BEEF-vdW gives CdF2 in Pnma (+3% biaxial strain in the (010) plane, other dimensions held) a calculated minimum direct band gap of 3.104 eV. In the lab, unstrained CdF2 (Fm-3m) shows a smallest direct gap of 8.4 eV.